{"formula": "Ca₂CoH₄", "sg": "No. 139", "xc": "DFT (r2SCAN)", "heat of formation [eV/atom]": -0.5}
{"formula": "AlSiCN", "sg": "P3m1", "xc": "DFT (r2SCAN)", "heat of formation [eV/atom]": -0.9}
{"formula": "KNa₂H₃", "sg": "No. 12", "xc": "hybrid DFT (HSE06)", "calculated smallest direct gap [eV]": 4.47}
{"formula": "La₂SbH₃", "sg": "No. 164", "case": "temperature: 300, bands: hse06, carriers: holes, doping: 19", "xc": "r2SCAN's bands fitted to HSE06's (with spin-orbit coupling)", "SOC-included HSE06 gap of the input bands [eV]": 1.07}
{"formula": "Zn4TeCl6", "sg": "F-43m", "xc": "DFT (r2SCAN)", "calculated smallest direct gap [eV]": 3.90, "calculated SOC-corrected band gap [eV]": 3.74}
{"formula": "KBaP", "sg": "F-43m", "case": "temperature: 300, doping: 20", "xc": "a relaxation time of 10 fs in r2SCAN with spin-orbit coupling", "peak thermoelectric power factor (PF) for electrons at 300 K with a constant relaxation time of 10 fs [μW/(cm K²)]": 29.2, "p-type PF_max (300 K, τ = 10 fs) [μW/(cm K²)]": 31.1}
{"formula": "ordered Ba₀.₅Sr₀.₅B₂C₂", "sg": "No. 83", "xc": "DFT (r2SCAN)", "heat of formation [eV/atom]": -0.3}
{"formula": "RaBa₃Ta₂O₉", "sg": "No. 165", "case": "gap: G0W0", "xc": "the Bethe-Salpeter equation (on r2SCAN's bands, from G0W0's gap)", "calculated excitation energy of the lowest bright exciton (using the G0W0 quasiparticle gap) [eV]": 4.85}
{"formula": "ScRuGe", "sg": "P-62m", "xc": "DFT (r2SCAN)", "transport spin polarisation Pt (negative for minority spin) [%]": 0.0, "minimum plasma energy ħω_p over all directions [eV]": 0.66, "ħω_p (largest principal component) [eV]": 4.87, "ρλ [10⁻¹⁶ Ω m²]": 27.4, "resistivity–mean free path product along the most favorable axis [10⁻¹⁶ Ω m²]": 9.5, "(ρλ)_max (worst axis) [10⁻¹⁶ Ω m²]": 507.6}
{"formula": "La₂NI₂Cl", "sg": "No. 72", "xc": "DD-r2SCANH with spin-orbit coupling", "calculated band-gap energy [eV]": 4.4}
{"formula": "Ca₈Si₁₉O₄₀F₁₂", "sg": "No. 1", "xc": "DFT (r2SCAN)", "crystal density [g cm⁻³]": 2.62, "energy relative to competing phases [meV atom⁻¹]": 49, "crystal binding energy relative to isolated atoms [eV/atom]": 6.19}
{"formula": "CsPdPtSe₃", "sg": "No. 12", "case": "gap: own, wavelength: 589, thickness: 500", "xc": "r2SCAN+rVV10 with independent particles and r2SCAN+rVV10's gap", "IPA optical dielectric constant": 11.88}
{"formula": "TlGeClF2", "sg": "P21/m", "xc": "DFT-PBE", "Fröhlich electron–LO-phonon coupling constant α for the conduction band": 7.20, "Fröhlich polaron coupling constant αh of valence-band holes": 9.93, "clamped-ion dielectric constant ε∞ for polaron modeling": 3.19, "total (electronic + ionic) dielectric constant used for polaron modeling": 14.3, "⟨ħω_LO⟩ [meV]": 19}
{"formula": "SiB₃N₃H₄", "sg": "No. 8", "xc": "DD-r2SCANH", "smallest vertical gap relative to the band gap Eg, both from DD-r2SCANH [eV]": 0.29}
{"formula": "Mo2GaB2", "sg": "Cmmm", "xc": "a learned potential, quasi-harmonic to first order, on a structure that the potential relaxed and DFT didn't", "average linear thermal expansion coefficient at 300 K (machine-learning potential) [10⁻⁶/K]": 7.7, "average linear CTE (300–1000 K, MLIP) [10⁻⁶/K]": 8.7, "average Grüneisen parameter at 300 K from a machine-learning potential": 1.85, "thermal pressure coefficient at 300 K from a machine-learning potential [MPa/K]": 5.40, "MLIP-predicted coefficient of thermal expansion αa at 300 K [10⁻⁶/K]": 4.3, "linear thermal expansion coefficient along the b axis at 300 K from a machine-learned potential [10⁻⁶/K]": 12.8}
{"formula": "BaIr₃Zn₂", "sg": "No. 191", "xc": "DFT-PBE", "net magnetization [μB/atom]": 0.0}
{"formula": "AuAlSe₂", "sg": "No. 72", "xc": "hybrid DFT (HSE06)", "calculated smallest direct gap [eV]": 2.22}
{"formula": "Sc4AgC2I", "sg": "P2/m", "xc": "r2SCAN+rVV10", "crystal density [g cm⁻³]": 5.08, "energy relative to competing phases [meV atom⁻¹]": 70, "crystal binding energy relative to isolated atoms [eV/atom]": 5.27, "DOS at EF [per eV per atom]": 0.49}
{"formula": "MgNb2O6", "sg": "P-3", "experimental value": "MgNb2O6 (Pbcn): volume = 11.31 Å³/atom (diffraction)", "xc": "DFT (r2SCAN)", "volume per atom [Å3/atom]": 12}
{"formula": "CaAlB₄", "sg": "No. 65", "xc": "DFT (r2SCAN)", "heat of formation [eV/atom]": -0.3}
{"formula": "bismuth(III) bromide", "sg": "No. 12", "xc": "r2SCAN+D4", "conduction-band effective mass [m_0]": 0.78}
{"formula": "K₄HfTe₃Cl₂", "sg": "No. 12", "xc": "r2SCAN+rVV10", "net magnetization [μB/atom]": 0.0}
{"formula": "tetragonal titanium(II) hydride", "experimental value": "density = 3.9 g/cm³ (tetragonal)", "xc": "DFT-PBEsol", "crystal density [g cm⁻³]": 3.97, "DOS at EF [per eV per atom]": 0.32}
{"formula": "NbPdAu₂", "sg": "No. 59", "xc": "DFT (r2SCAN)", "volume per atom [Å3/atom]": 17}
{"formula": "VRu₃B₈", "sg": "No. 25", "xc": "time-dependent LDA", "energy of the dominant peak in the electron energy-loss spectrum from time-dependent DFT [eV]": 26.2}
{"formula": "ThSbAs", "sg": "P4/nmm", "xc": "r2SCAN+rVV10", "principal EFG component Vzz at Sb [10²¹ V/m²]": -35.47, "antimony quadrupole asymmetry parameter": 0.00, "highest ¹²¹Sb NQR frequency [MHz]": 139.7}
{"formula": "Sc₄N₂S₃", "sg": "No. 12", "xc": "hybrid DFT (HSE06)", "calculated band-gap energy [eV]": 2.4}
{"formula": "ordered BiSI₀.₅Br₀.₅", "sg": "No. 13", "xc": "HSE06+D3", "calculated smallest direct gap [eV]": 1.76, "crystal density [g cm⁻³]": 6.09, "energy relative to competing phases [meV atom⁻¹]": 84}
{"formula": "α-Hg₃S₂Cl₂", "sg": "No. 199", "experimental value": "density = 6.9 g/cm³ (α (corderoite), body-centred cubic, from X-ray cell)", "xc": "r2SCAN+rVV10", "crystal density [g cm⁻³]": 6.85, "energy relative to competing phases [meV atom⁻¹]": -62, "crystal binding energy relative to isolated atoms [eV/atom]": 2.13}
{"formula": "RbTlO", "sg": "No. 12", "xc": "DFT (r2SCAN)", "electronic dielectric permittivity εel (r2SCAN meta-GGA)": 4.59}
{"formula": "tritin octafluoride", "sg": "No. 12", "xc": "DFT (r2SCAN)", "heat of formation [eV/atom]": -2.6}
{"formula": "Tl₂BaS₂", "sg": "No. 166", "xc": "r2SCAN+rVV10", "Fröhlich polaron coupling constant αh of valence-band holes": 1.22, "large hole polaron binding energy [meV]": 33.1, "total (electronic + ionic) dielectric constant used for polaron modeling": 16.9, "⟨ħω_LO⟩ [meV]": 27}